DFT (PBEsol) run on ordered Sc0.5In0.5N [P4/nmm, no. 129] finished: calculated band gap = 0.5 eV
DFT (PBE) run on CGeSi2 [P3m1, no. 156], -0.75% uniaxial strain along [0001] finished: calculated band gap = 0.0 eV
HSE06@PBE run on Ge2N2O [Cmc2_1, no. 36], +2.4% uniaxial strain along [001], other dimensions held finished: calculated band gap = 3.8 eV
GW (G₀W₀@PBE) run on In2SeS [P-3m1] finished: calculated band gap = 1.2 eV
DFT (PBEsol) run on ordered BiAsSe0.5S1.5Te, 2D slab, on the lattice of Bi2Sb2SeS3Te2 finished: calculated band gap = 0.7 eV
DFT (PBE) run on LaO8ScTa2 [Cm, no. 8], +0.75% uniaxial strain along [001] finished: calculated band gap = 3.4 eV
DFT (PBEsol) run on Hf5Sc [P-62m, no. 189] finished: calculated band gap = 0.0 eV
DFT (PBE) run on Ti2Ni2GeSi [Pmn21] finished: calculated band gap = 0.0 eV
revTPSS run on CoCrO4 [Pnma] finished: calculated band gap = 0.0 eV
hybrid DFT (HSE06) run on CuNaS [P4/nmm, no. 129], +2% biaxial strain in the (001) plane finished: calculated band gap = 1.6 eV
DFT (LDA) run on O6Pb2SnZr [R3m, no. 160], -0.8% biaxial strain in the (0001) plane finished: calculated band gap = 3.0 eV
PBE+D3(BJ) run on hexagonal zinc indium sulfide [P6_3mc, no. 186] finished: calculated band gap = 0.3 eV; vs observed: band gap 2.4 eV (hexagonal, powder, UV-vis diffuse reflectance)